Calculated properties

Calculations on LaFe$_2$Br$_8$ (space group Cm) with HSE06 yield a theoretical least direct gap of 1.70 eV.

With HSE06, we obtain for barium calcium tungsten oxide (space group R$\bar{3}$) a theoretical least direct gap of 4.36 eV, a theoretical band gap with spin-orbit coupling of 4.35 eV and a theoretical least direct gap with spin-orbit coupling of 4.35 eV. Experimentally, Ba2CaWO6 (I4/m) has a band gap of 3.6 eV (powder, diffuse reflectance) and an optical gap of 3.6 eV (at room temperature, from the onset of optical absorption).

With HSE06, we obtain for La$_3$OsCl$_3$ (space group P2$_1$/m) a theoretical least direct gap of 0.21 eV, a theoretical band gap with spin-orbit coupling of 0.09 eV and a theoretical least direct gap with spin-orbit coupling of 0.21 eV.

With HSE06, we obtain for KPaGeO$_5$ (space group C2/c) a theoretical least direct gap of 5.32 eV, a theoretical band gap with spin-orbit coupling of 4.96 eV and a theoretical least direct gap with spin-orbit coupling of 4.96 eV.

With HSE06, we obtain for Ac(NO3)2Br (space group C2/c) a theoretical least direct gap of 4.40 eV, a theoretical band gap with spin-orbit coupling of 4.24 eV and a theoretical least direct gap with spin-orbit coupling of 4.31 eV.

Calculations on RbF$_3$ (space group P2$_1$2$_1$2$_1$) with HSE06 yield a theoretical least direct gap of 4.34 eV and a theoretical band gap with spin-orbit coupling of 4.33 eV.

Calculations on monazite-type CaSO4 (space group P21/c) with GW (G0W0 from r2SCAN) yield a theoretical least direct gap of 9.77 eV, a quasiparticle weight at valence top of 0.81 and a quasiparticle weight at conduction bottom of 0.87.

Calculations on EuYSi$_2$O$_7$ (space group C2) with HSE06 yield a theoretical least direct gap of 3.45 eV.

Calculations on C24H30N2O6 (space group P1) with HSE06 yield a theoretical least direct gap of 4.05 eV and a theoretical band gap with spin-orbit coupling of 4.05 eV.

Calculations on scheelite-type sodium cerium double molybdate (space group I$\bar{4}$) with HSE06 yield a theoretical least direct gap of 2.81 eV.

With HSE06, we obtain for C$_{19}$H$_{13}$BrO$_3$S (space group P$\bar{1}$) a theoretical least direct gap of 3.59 eV and a theoretical band gap with spin-orbit coupling of 3.54 eV.

With GW (G0W0 from r2SCAN), we obtain for ZnBe$_3$Se$_4$ (space group P$\bar{4}$3m) a theoretical least direct gap of 4.22 eV, a quasiparticle weight at valence top of 0.80, a quasiparticle weight at conduction bottom of 0.82, a theoretical band gap with spin-orbit coupling of 4.08 eV and a theoretical least direct gap with spin-orbit coupling of 4.08 eV.